MgZnO2 (P3m1), (11-20) surface, 4.9 Å film by HSE06@PBE => calculated energy gap 3.98 eV [measured: Mg0.5Zn0.5O (alloy): band gap 4.5 eV (film, metastable solid solution)]
hexagonal ordered GaSe0.5S0.5 (P63mc), sheet, layer count 1 by HSE06@PBE => calculated energy gap 3.11 eV
rhombohedral AgBiS2 (11-20) (R-3m), 6.1 Å thick film by GGA-PBE => calculated energy gap 0.00 eV [measured: bulk AgBiS2 (alloy, Fm-3m): band gap 0.79 eV (photothermal deflection spectroscopy)]
tetragonal Be2SiGeAs4 (I-4) by GW (G0W0 from PBE) => calculated energy gap 1.15 eV